Computed values

## Nb4VC2N3 (P-6m2, hexagonal)
r²SCAN+SOC results
cell volume per atom: 10.7 Å3/atom

## NbS (P63/mmc, hexagonal), started as wurtzite
DFT-r2SCAN results
cell volume per atom: 18.8 Å3/atom
lab value: volume = 15.42 Å³/atom (diffraction)

## Ti3Sn (Pm-3n, cubic)
OFR2 results
cell volume per atom: 17.6 Å3/atom

## VPdNi2Ge2 (P4mm, tetragonal), at 5 GPa
MS-PBEl results
cell volume per atom: 12.8 Å3/atom

## Pd2In3 (P-3m1, trigonal), -2% uniaxial strain along [11-20]
PET-OMat-S (machine-learned potential) results
cell volume per atom: 20.7 Å3/atom

## CoAg2Cu (P4/mmm, tetragonal)
EAM (force field) results
cell volume per atom: 14.6 Å3/atom

## W2GaC (P63/mmc), at 4.5 GPa
MS-PBEl results
cell volume per atom: 12.9 Å3/atom

## hexagonal CdTe
PET-OMAD-S (machine-learned potential) results
cell volume per atom: 34.3 Å3/atom
lab value: CdTe (F-43m): volume = 34.01 Å³/atom (diffraction)